compound; symmetry; system; functional; theoretical electronic band gap [eV]; experimental value
Sn6AsP5; Cm; -; HSE06; 0.76; -
Au2Ga2GeO6; C2/m; at 9 GPa; DD-r2SCANH; 2.26; -
HfO2; Pca21; ε_[001] = -4.5%, uniaxial; GW (G0W0@r2SCAN); 6.18; unstrained HfO2 (monoclinic, P21/c): band gap 5.8 eV
NiCuTe; F-43m; -2% biaxial strain in the (001) plane; HISS+SOC; 0.00; -
MgBePH; P3m1; -; LDA; 0.00; -
Rb4Pd2Se3S; Cm; -; HSE06; 1.96; -
CsOsF6; R-3m; on the lattice of FrOsF6; RS-DDH; 6.65; -
Ti3N4; C2/m; -; r2SCAN0; 1.96; Ti3N4 (phase not stated): optical gap 0.93 eV
Ca2Cu3; P-3m1; -; HSE06; 0.00; -
GaAl2BSb4; P3m1; -; HSE06; 0.00; -
MgCoGe; P4/nmm; +1.5% biaxial strain in the (001) plane, other dimensions held; HISS; 0.00; -
BaRhGeSi2; I4mm; -; HSEsol; 0.00; -
BaSbO3; C2/m; -; HSE06; 1.61; BaSbO3 (breathing-distorted cubic perovskite, Fm-3m): smallest direct gap 2.54 eV (powder, 300 K, diffuse reflectance spectroscopy)
YAgSe2; C2/m; (010) in-plane biaxial strain of -1%; TM; 1.79; -
Sc6Bi2SbS3; C2/m; ε_[010] = +0.8%, uniaxial; r²SCAN; 0.00; -
AuGeAs2; C2/m; (010) plane strained biaxially by +1.5%, remaining dimensions unchanged; LDA; 0.00; -
Ni2Ga2Al; P-3m1; +1% biaxial strain in the (0001) plane; PBEsol+DMFT; 0.00; -
La4NAsSb2; P2/m; -; HSE06; 0.00; -
ordered In0.5Ga0.5Te; P3m1; (0001) in-plane biaxial strain of -2.4%; TASK; 1.35; -
In2Al2PAs3; P3m1; (10-10) in-plane biaxial strain of +2.4%; HSE06; 1.10; -
In3GaSbAs3; Amm2; (100) in-plane biaxial strain of +2.4%; r²SCAN; 0.00; -
ScMo5; C2/m; at p = 12 GPa; PBEsol+DMFT; 0.00; -
CdAlPSe; R3m; fixed ZnAlPSe cell; r²SCAN; 2.15; -
TaVMoRu; F-43m; -; LDA; 0.00; -
ZnSe; R3m; (0001) in-plane biaxial strain of -1%; r²SCAN; 1.91; unstrained ZnSe (F-43m): band gap 2.58 eV (298 K, direct)
MgH2CdO2Cl2; P3m1; -; r²SCAN; 3.71; -
B3N2P; I-4m2; -; DSH; 2.37; -
AgPt3; Pmmm; -; HSE06; 0.00; -
hexagonal YPdAl; P-62m; -; HSEsol; 0.00; -
Al2S2Te; I41md; -; revM06; 5.17; -
MoPt2-type VPt2; -; (010) in-plane biaxial strain of -1.5%; HSE06; 0.00; -
TiTaAl2; Pmmm; -; LDA (VWN); 0.00; -